DFT results

* ordered LaSi0.5Ge0.5 in Pmn2_1, No. 31: LDA volume 24.8 Å^3/atom
* ordered In0.5Ga0.5S in P4/mmm, No. 123: LDA volume 19.3 Å^3/atom
* In8Ag3Ni in C2, No. 5, uniaxial strain ε = +0.5% along [001]: PET-OMat-S (machine-learned potential) volume 22.2 Å^3/atom
* Sb2S3 in R-3m, No. 166, -0.75% isotropic strain within the (0001) plane: LDA volume 22.8 Å^3/atom [experimental value: unstrained Sb2S3 (Pnma): volume = 24.25 Å³/atom (173 K, diffraction)]
* ZrPdSn in F-43m, -1.5% biaxial strain in the (111) plane: PBE volume 21.4 Å^3/atom [experimental value: unstrained ZrPdSn (F-43m): volume = 21.05 Å³/atom (diffraction)]
* AuAgSn2 in P-6m2: PET-OMat-S (machine-learned potential) volume 24.0 Å^3/atom
* alpha-quartz SiO2 in P3221, at 3 GPa: r2SCAN volume 11.8 Å^3/atom [experimental value: SiO2 (P3221) at ambient pressure: volume = 13.03 Å³/atom (diffraction)]
* NiPd in R-3m, No. 166: EAM (force field) volume 13.2 Å^3/atom
* Al5W in P6_322, No. 182, uniaxial strain ε = +1.6% along [0001]: r2SCAN volume 15.2 Å^3/atom
* C40 NbSi2, -2.4% isotropic strain within the (0001) plane: r2SCAN volume 14.0 Å^3/atom [experimental value: unstrained NbSi2 (P6222): volume = 14.60 Å³/atom (diffraction)]
* Cu5F3Cl2 in R-3m, at 3 GPa: MACE-MPA-0 (machine-learned potential) (remark: doubtful: it relaxed to a cell whose proportions differ from the given one's by over 8%) volume 13.1 Å^3/atom
* cubic Laves phase Zn2Zr, 6 GPa: PET-MAD-S 1.6 (machine-learned potential) volume 15.6 Å^3/atom [experimental value: Zn2Zr (Fd-3m) at ambient pressure: volume = 16.86 Å³/atom (diffraction)]
* δ-NbN: LDA volume 10.6 Å^3/atom [experimental value: volume = 10.57 Å³/atom (diffraction)]
* Ni3Cu3Al2 in P-4m2: EAM (force field) volume 12.7 Å^3/atom
* SnNbBa2O6 in P4/mmm, No. 123: PET-MAD-S 1.6 (machine-learned potential) volume 14.0 Å^3/atom
* ordered CdS0.5Se0.5 in P3m1, No. 156, uniaxial strain ε = +1.5% along [11-20]: Stillinger-Weber (force field) volume 26.4 Å^3/atom
* ordered PbS0.25Se0.25Te0.5 in C2/m, No. 12, uniaxial strain ε = +0.75% along [100]: GFN1-xTB (tight binding) volume 27.1 Å^3/atom
* Zn2CdO3 in Imm2, No. 44: PET-MAD-S 1.6 (machine-learned potential) volume 13.1 Å^3/atom
* PtSb2 in P-3m1, No. 164: SevenNet-0 (machine-learned potential) (remark: doubtful: it relaxed to a cell whose proportions differ from the given one's by over 8%) volume 25.4 Å^3/atom [experimental value: PtSb2 (Pa-3): volume = 22.28 Å³/atom (diffraction)]
* ordered Mg2Sn0.5Si0.5O4 in P3m1, No. 156, uniaxial strain ε = +1.5% along [0001]: PBEsol volume 11.4 Å^3/atom
* Sn2GeSi4 in R3m, No. 160: GFN1-xTB (tight binding) volume 24.7 Å^3/atom
* BiCs2AsO4 in C2, No. 5: PBEsol volume 23.2 Å^3/atom
* ordered Sn0.5Ge0.5 in I2_12_12_1, No. 24, -0.8% isotropic strain within the (001) plane: PBEsol volume 28.2 Å^3/atom
* Cu5Sn2Te7 in C2, No. 5, uniaxial strain ε = -1% along [001]: PET-OMat-S (machine-learned potential) volume 28.7 Å^3/atom